formula; symmetry; case; theory; remark; volume [Å³/atom]; experimental value
Ti2CuAl2 intermetallic; R3m; -; r²SCAN; -; 15.7; -
V5Al4 intermetallic; I4/mmm; (110) in-plane biaxial strain of -1%; r²SCAN; -; 13.9; -
manganese hafnium fluoride MnHfF6; R-3; -; GGA-PBEsol; -; 16.9; -
NiSbSn; R-3m; (0001) in-plane biaxial strain of -1.5%; GGA-PBEsol; -; 20.4; -
Ta4Nb5 intermetallic; P-3m1; -; SG4; -; 17.6; -
Co2Pt2Ni intermetallic; Imm2; -; GGA-PBEsol; -; 12.5; -
C28H22O2S4; P21/c; at 1 GPa; HSE06+D3(BJ); doubtful: the cell isn't fully relaxed; 9.9; C28H22O2S4 (P21/c) at ambient pressure: volume = 10.96 Å³/atom (173 K, diffraction)
Ag3AsSe3; R3c; -; GGA-PBEsol; -; 22.2; volume = 23.06 Å³/atom (diffraction)
LuPdAl; Pnma; -3% uniaxial strain along [001]; HISS; -; 18.9; -
KSc2Br6; P-31m; -; PET-OMat-S (machine-learned potential); -; 35.3; -
C5FeO5; C2/c; at 2 GPa; rVV10; -; 13.5; C5FeO5 (C2/c) at ambient pressure: volume = 16.01 Å³/atom (diffraction)
Ti8Mn3Ag; P4/mmm; -; DFT-LDA; -; 14.2; -